Calculated properties

* B1 LiCl, (001) slab, t_film = 15.4 Å: DFT-PBEsol computed minimum vertical band gap 5.963 eV [measured: bulk LiCl (NaCl structure, Fm-3m): band gap 9.4 eV]
* BaLiTeF (space group #129), (100) slab, t_film = 8.9 Å: PBE0@PBE computed minimum vertical band gap 3.382 eV
* BiSbSe2Te (space group #10), 2D form, 1L: HSE06@PBE computed minimum vertical band gap 1.682 eV [measured: bulk BiSbSe2Te (tetradymite solid solution, R-3m): band gap 0.3 eV (77 K, scanning tunneling spectroscopy)]
* rock-salt ZnO (space group Fm-3m), (001) surface, 10.8 Å film: DFT-PBE computed minimum vertical band gap 2.024 eV [measured: bulk ZnO (hexagonal, P63mc): band gap 3.3 eV]